First-principles data

* Co1 Fe1 I1 P1, 2D sheet, isotropic in-plane strain of +1%: r2SCAN average nearest-neighbor distance ⟨d_NN⟩ 2.234 angstrom, separation of the outermost nuclei along the surface normal 2.639 angstrom
* ordered LiTa0.5Nb0.5O3 in R3: evGW@r²SCAN computed direct gap E_g,dir 6.015 eV
* Ca6SO2Cl6 in P-31m: SevenNet-l3i5+D3(BJ) (machine-learned potential) elastic constant C44 9.61 GPa, ν_H 0.300
* Ca2 Cr1 O6 Sb1 in C2/m, 120° spiral spin structure: PBEsol average nearest-neighbor distance ⟨d_NN⟩ 2.042 angstrom
* Co3Ge in Fm-3m: HSE06 total magnetic moment per atom 1.14 μ_B/atom
* In2CuMnS4 in Amm2: HSE06 total magnetic moment per atom 0.54 μ_B/atom
* Hf2Zr2NbS10 in P3m1, +0.5% biaxial strain in the (0001) plane: r²SCAN+D3(BJ) cell volume per atom 22.0 A^3/atom
* Al1 Rh2 W1 in P4/mmm, -1% (100) biaxial strain: r2SCAN cell volume per atom 13.7 A^3/atom
* Co6 Cu2 Ir1 Ru6 in Cm, -1.6% [001] uniaxial strain: r2SCAN (remark: not the ground state) lattice parameter a 4.557 angstrom, lattice constant b 7.925 angstrom, cell parameter along the c axis 10.51 angstrom, density ρ 11.30 g/cc, average nearest-neighbor distance ⟨d_NN⟩ 2.542 angstrom, minimum distance from Co to its nearest neighbors 2.517 angstrom
* Au4 Ca3 Sc1 in P4/mmm: r2SCAN cell volume per atom 22.4 A^3/atom
* HfV2WO10 in P4, at 2.5 GPa: r2SCAN cell volume per atom 12.6 A^3/atom
* Ag1 Au2 Cs1 Se2 in C2/c: SevenNet-l3i5 (machine-learned potential) modulus of rigidity (Hill average) 3.00 GPa, VRH Young's modulus 7.91 GPa, highest Gamma-point phonon wavenumber of the calculated cell 233.2 1/cm, energy per atom referenced to the C2/m-ordered phase with 67% unlike pairs 2.014 meV atom⁻¹, ν_H 0.320, speed of sound (longitudinal, polycrystalline) 1.351 km/s
* C1 Ge1 Sn2 in P-6m2: PET-OMAD-S (machine-learned potential) elastic constant C44 12.48 GPa, ν_H 0.335, speed of sound (longitudinal, polycrystalline) 3.320 km/s, S-wave velocity of the polycrystalline material 1.653 km/s, Debye temperature Θ_D from the average sound velocity 195.7 K
* Ca3 Co1 Nb2 O9 in P-3m1: HSE06 largest local magnetic moment (spin contribution) 2.703 Bohr magnetons
* B12 Zr1 in Fm-3m, +2.4% (111) biaxial strain: PBEsol (remark: without LO-TO splitting) ω_max(Γ) 1059 1/cm [measured: unstrained B12 Zr1 (Fm-3m): highest zone-centre phonon 1090 cm⁻¹ (single crystal, polarised Raman scattering)]
* Al1 In2 N2 Sb1 in P-3m1: PBEsol computed VBM–CBM gap 0.00 eV
* orthorhombic tridymite (SiO2) in C2221: HISS (remark: doubtful) hole eff. mass (directional harmonic avg.) 2.072 m_e
* Co2 Hf1 Mg1 in Fm-3m: MS1 DOS near E_F (about ±0.2 eV) 0.200 states/eV per atom, average v_F 3.001 10⁵ m/s
* Mo1 S4 Sn1 in P2/m: SOGGA DOS near E_F (about ±0.2 eV) 0.413 states/eV per atom
* Ca3ScNSb2 in Immm: r2SCAN cell volume per atom 24.4 A^3/atom
* Fe3 Ir13 in Amm2: HSE06 cell volume per atom 13.9 A^3/atom
* Sn3 Ta2 Ti3 Zr1 in Amm2: PBEsol formation energy per atom -0.23 eV atom⁻¹
* Hg2 Mg1 Mn3 Te6 in C2: HSE06 density ρ 5.561 g/cc, average nearest-neighbor distance ⟨d_NN⟩ 2.782 angstrom, lattice parameter a 6.446 angstrom, lattice constant b 19.42 angstrom, cell parameter along the c axis 6.470 angstrom, β (conventional cell) 90.03 degrees
* Hf3 Si4 Ta3 in Amm2, +1% [100] uniaxial strain: r2SCAN lattice parameter a 3.678 angstrom, lattice constant b 9.568 angstrom, cell parameter along the c axis 9.515 angstrom, density ρ 11.81 g/cc, average nearest-neighbor distance ⟨d_NN⟩ 2.551 angstrom, minimum distance from Ta to its nearest neighbors 2.621 angstrom